DFT results

Zr3PbO8 (I-42m); DFT-PBEsol; cell volume per atom 11.6 Å³/atom
Al4N2PAs (Pmm2); DFT (r2SCAN); cell volume per atom 15.2 Å³/atom
BCl (P4_2/nmc), under 1.5 GPa; HSE06+D3; cell volume per atom 20.2 Å³/atom; vs experiment: BCl (P42/nmc) at ambient pressure: volume = 22.29 Å³/atom (diffraction)
SnHgCl6 (R-3); TM; cell volume per atom 24.7 Å³/atom
MgHf2B6 (P6/mmm); DFT (r2SCAN); cell volume per atom 9.8 Å³/atom
ordered Ge0.25Si0.75 (R3m), -1.6% (0001) biaxial strain; Tersoff (force field); cell volume per atom 20.2 Å³/atom
Hg2MgZn3S6 (Cm); r²SCAN+D3(BJ); cell volume per atom 21.8 Å³/atom
SnCd2SiAs4 (I-4); vdW-DF-C09; cell volume per atom 26.4 Å³/atom
BaGeO3 (barium germanate) (R-3), +1% (11-20) biaxial strain; DFT (r2SCAN); cell volume per atom 14.3 Å³/atom
c-boron nitride; DFT-PBEsol; cell volume per atom 5.9 Å³/atom; vs experiment: volume = 5.91 Å³/atom (diffraction)
HSe (P-1); BEEF-vdW; cell volume per atom 23.4 Å³/atom
rock-salt tantalum carbide, ε_[110] = +4.5%, uniaxial; DFT (r2SCAN); cell volume per atom 11.4 Å³/atom; vs experiment: unstrained TaC (Fm-3m): volume = 11.04 Å³/atom (diffraction)
Rb2SeCl4IBr (I4mm), +1.2% (110) biaxial strain; SCAN+rVV10; cell volume per atom 30.7 Å³/atom
Sc2MnNiAu8 (I4/mmm); hybrid DFT (HSE06); cell volume per atom 17.6 Å³/atom
HgPb3S2Se2 (R3m); DFT (r2SCAN); cell volume per atom 26.6 Å³/atom
KYSe2 (P-3m1); hybrid DFT (HSE06); cell volume per atom 29.5 Å³/atom
AuLaAs (P6_3/mmc); optPBE-vdW; cell volume per atom 24.5 Å³/atom
RuRh4Al5 (P4/mmm); DFT-PBEsol; cell volume per atom 13.1 Å³/atom
Rb2KTlI4 (P2/m); N12; cell volume per atom 47.7 Å³/atom
La4N2S3 (C2/c), +1.5% uniaxial strain along [010]; DFT (r2SCAN); cell volume per atom 23.9 Å³/atom
Cs3TeF (Pm-3m); AM05; cell volume per atom 39.9 Å³/atom
GeS2 (Pa-3); rev-vdW-DF2; cell volume per atom 18.3 Å³/atom; vs experiment: GeS2 (I-42d): volume = 22.88 Å³/atom (diffraction)
Ag2K6IBr3 (C2); HISS; cell volume per atom 40.6 Å³/atom
In2BP2Sb (P3m1); DFT-PBEsol; cell volume per atom 23.1 Å³/atom
Cu2O (cuprous oxide) (Pn-3m), +1.5% (111) biaxial strain; DFT (r2SCAN); cell volume per atom 12.9 Å³/atom; vs experiment: unstrained Cu2O (Pn-3m): volume = 12.97 Å³/atom (diffraction)
Ti3MoIr2 (Cmmm), -0.5% biaxial strain in the (001) plane; OFR2; cell volume per atom 14.7 Å³/atom
KLi2CuO2 (I4/mmm); SOGGA; cell volume per atom 12.7 Å³/atom
CuNi (Pmma); DFT (r2SCAN); cell volume per atom 10.9 Å³/atom
Zn4InGaO7 (P63/mmc), +1.2% biaxial strain in the (0001) plane; BEEF-vdW; cell volume per atom 12.6 Å³/atom
ordered Hg0.25Zn0.75S (P-4m2); DFT-PBEsol; cell volume per atom 20.7 Å³/atom
PdTi5 (Cmmm); DFT (r2SCAN); cell volume per atom 16.5 Å³/atom
Si4Sn3Ge (P1); GFN1-xTB (tight binding); cell volume per atom 25.6 Å³/atom